Simulation summary

Calculations on Y4P3Bi (Pm-3m) (at 2 GPa) with SOGGA yield a reflectance at 589 nm of 37.97 %, a refractive index at 589 nm of 3.084, an extinction coefficient at 589 nm of 1.791, a refractive index at 193 nm of 1.696 and an extinction coefficient at 193 nm of 2.090. Calculations on MAX-phase Ti2GaN (+1.6% uniaxial strain along [1-100]) with MS1 yield a calculated band gap of 0.00 eV. With DFT-HSE06, we obtain for KV2S2O (No. 123) (-0.8% biaxial strain in the (001) plane) a density of states within about 0.4 eV of the Fermi level of 0.140 states/eV per atom, a largest spin moment on one atom of 1.804 μB, an energy relative to the unstrained cell of 1.878 meV/atom and a mean in-plane stress, positive in tension of -2.084 GPa. Calculations on LaPtAlGe (No. 63) (-1% uniaxial strain along [010]) with TM yield a density of states within about 0.2 eV of the Fermi level of 0.613 states/eV per atom. With PET-OMat-S (machine-learned potential), we obtain for ZrPt6Ag (No. 123) a shear modulus (Hill average) of 71.94 GPa, a Young's modulus (Hill average) of 192.9 GPa, an elastic constant C11 of 264.3 GPa, an elastic constant C12 of 163.3 GPa, an elastic constant C13 of 174.2 GPa and an elastic constant C33 of 268.1 GPa. Calculations on anti-ThCr2Si2-type Gd2BiO2 (+4.5% shear strain between [001] and [100]) with DFT-HSE06 yield a calculated band gap of 0.00 eV. With sX-LDA, we obtain for NaLiSc2S4 (P3m1) a calculated smallest direct gap of 3.190 eV. Calculations on Zn7Al3 (No. 12) with r2SCAN+SOC yield a calculated band gap of 0.00 eV. With DFT-PBEsol, we obtain for fluorite-type AuGa2 a lowest optical phonon at the zone centre (negative if imaginary) of 143.9 cm⁻¹. Calculations on ErTl3 (No. 221) with DFT-PBEsol (remark: not the ground state) yield a volume of 25.9 Å³/atom. Experimentally, it has a volume of 25.32 Å³/atom (diffraction). With PET-OMAD-S (machine-learned potential), we obtain for SrZn3Ga (I4mm) a shear modulus (Hill average) of 29.80 GPa, a Young's modulus (Hill average) of 75.64 GPa, an elastic constant C11 of 106.2 GPa, an elastic constant C12 of 13.23 GPa, an elastic constant C13 of 41.40 GPa and an elastic constant C33 of 87.00 GPa. Calculations on LaNiO6Br (No. 149) (spins up-up-down) with PBEsol+SOC yield a magnetic moment of 0.07 μB/atom. With DFT (LDA), we obtain for 3R-AgInO2 (-1% biaxial strain in the (11-20) plane) (remark: doubtful: the gap is so narrow that the bands may be inverted) a hole mass (harmonic mean over directions) of 0.926 m_e. Calculations on Nb2VNi (Ama2) (+1.6% uniaxial strain along [010], other dimensions held) with PET-MAD-S 1.6 (machine-learned potential) yield an energy relative to the unstrained cell of 3.091 meV/atom and a uniaxial stress, positive in tension of 3.946 GPa. With HSE03, we obtain for Mg4Pt2Ag (No. 166) a calculated band gap of 0.00 eV. With DFT (LDA), we obtain for ordered Al0.5Ga0.5N (No. 156) (P3m1 order with 50% unlike pairs) (remark: doubtful: it includes the strain energy of another functional's geometry) an energy relative to the P3m1 order with 25% unlike pairs of -0.113 meV/atom.